Calculated properties

According to LDA, InAl2Sb3 [P3m1] has a hole mass (harmonic mean over directions) of 0.132 m_e. According to GGA-PBE, ordered Sc0.8In0.2N [Immm, no. 71] ((010)-plane biaxial strain: -0.8%) has a lattice constant a of 3.196 Å, a lattice constant b of 4.571 Å, a lattice constant c of 15.91 Å, a density of 5.209 g/cm³, a mean distance to the nearest neighbour of 2.228 Å and a shortest distance from Sc to its first shell of neighbours of 2.198 Å. At the revPBE+D3(BJ) level, Ca3BaO [Pm-3m, no. 221] shows a density of states within about 0.2 eV of the Fermi level of 0.625 states/eV per atom, a shear modulus (Hill average) of 7.60 GPa, a Young's modulus (Hill average) of 20.77 GPa, an elastic constant C11 of 26.84 GPa, an elastic constant C12 of 25.39 GPa and an elastic constant C44 of 21.99 GPa. According to PW91, GaB2N2P [P3m1, no. 156] (5 GPa) has a hole mass (harmonic mean over directions) of 0.373 m_e. According to PET-OMAD-S (machine-learned potential), Mo4AlC3 [P63/mmc, no. 194] (ε = +3% along [11-20], all other strain components zero) has an energy relative to the unstrained cell of 10.29 meV/atom and a uniaxial stress, positive in tension of 9.211 GPa. According to SevenNet-l3i5 (machine-learned potential), B2 rhodium aluminide has a bulk modulus of 200 GPa. According to MACE-MPA-0 (machine-learned potential), ordered Ga1.5Al0.5O3 [R32, no. 155] (ordered, space group R32, 38% unlike pairs) has a volume of 9.6 Å³ per atom. At the optB88-vdW level, gamma-nickel shows an elastic constant C12 of 161.7 GPa, an elastic constant C44 of 122.0 GPa and a largest spin moment on one atom of 0.612 μB. When it is measured, the C12 is 147.3 GPa (cubic, single crystal, 298 K), the C44 is 125 GPa (fcc) and the ordered moment is 0.6 μB (for Ni, reduced to saturation at 0 K). According to GGA-PBE, low quartz (silica) has a lattice constant a of 5.023 Å, a lattice constant c of 5.511 Å, a density of 2.486 g/cm³, a mean distance to the nearest neighbour of 1.625 Å, a shortest distance from Si to its first shell of neighbours of 1.625 Å and a longest distance from Si to its first shell of neighbours of 1.628 Å. When SiO2 (P3221) is measured, a = 4.98, c = 5.46 Å (diffraction) and the density is 2.65 g/cm³ (β-quartz (low-temperature, trigonal), 298 K). At the r²SCAN level, an ultrathin sheet of TiCl3 (titanium trichloride) shows an electron affinity of 5.17 eV. According to GGA-PBE, ordered Sn0.25Si0.75O2 [Immm, no. 71] ((001)-plane biaxial strain: -3%) has a calculated band gap of 4.01 eV. According to GGA-PBE, Ta3Ru2Rh2Co5 [Pmm2] (-3% biaxial strain in the (001) plane) has a volume of 12.9 Å³ per atom. At the GGA-PBEsol level, bcc vanadium (7.5 GPa) shows a lattice constant a of 2.925 Å, a density of 6.762 g/cm³, a mean distance to the nearest neighbour of 2.533 Å, a shortest distance from V to its first shell of neighbours of 2.533 Å, a longest distance from V to its first shell of neighbours of 2.533 Å and a change in volume of -3.507 %. As measured, V (Im-3m) at ambient pressure has a = 3.028 Å (polycrystal, wire, before zinc uptake, X-ray diffraction). As measured, V (bc cubic, Im-3m) at ambient pressure has a density of 6 g/cm³ (293 K). According to r²SCAN, hexagonal diamond Sn [P63/mmc] has a volume of 35.2 Å³ per atom. In the lab, Sn (I41/amd) shows a volume of 27.06 Å³/atom (298 K, diffraction). According to PET-OMat-S (machine-learned potential), Hf4Al2CN [P-3m1] has a shear modulus (Hill average) of 94.41 GPa, a Young's modulus (Hill average) of 231.8 GPa, an elastic constant C11 of 264.3 GPa, an elastic constant C12 of 66.93 GPa, an elastic constant C13 of 90.87 GPa and an elastic constant C33 of 249.3 GPa. According to GGA-PBEsol, cristobalite-type germanium dioxide [P41212, no. 92] has a shear modulus (Hill average) of 23.43 GPa, a Young's modulus (Hill average) of 49.23 GPa, an elastic constant C11 of 42.08 GPa, an elastic constant C12 of 1.91 GPa and an elastic constant C13 of 9.02 GPa. Measurements on GeO2 (amorphous) find a shear modulus of 18 GPa. Measurements on GeO2 (amorphous, vitreous) find a Young's modulus of 43.3 GPa (298 K). According to LDA, CuAu-ordered GaAlN2 [P-4m2] has a formation energy of -1.19 eV per atom. According to GGA-PBEsol, Ta2O5 (tantalum pentoxide) [Cmmm, no. 65] ((001)-plane biaxial strain: -0.8%) has a calculated band gap of 2.18 eV. Experimentally, unstrained Ta2O5 (phase not stated) has a band gap of 4.0 eV. According to GGA-PBE, RuMn3O8 [Pm, no. 6] (uniaxial strain ∥ [100]: +1.6%) (remark: not the ground state; doubtful) has a magnetic moment of 0.58 μB per atom. According to r²SCAN, Li2ZnSnS4 [I-42m, no. 121] (uniaxial strain ∥ [100]: -1.5%) has a volume of 21.1 Å³ per atom. At the PBE+D3(BJ) level, ordered Hf0.5Ti0.5O2 [P-3m1, no. 164] shows a bulk modulus of 68 GPa. In the lab, Hf0.5Ti0.5O2 (columbite-type (alpha-PbO2), disordered cations, Pbcn) shows a bulk modulus of 147 GPa (ceramic, 300 K, high-pressure x-ray diffraction). At the GGA-PBEsol level, NaSrP [P-62m, no. 189] (remark: without LO-TO splitting) shows a highest zone-center phonon of 254 cm⁻¹. At the revPBE level, an ultrathin sheet of ZrPtSe4 shows an electron affinity of 4.90 eV. At the r²SCAN level, a sheet of Hf3ZrSe8 (+2.25% biaxial strain in its plane) shows an ionization energy of 6.17 eV.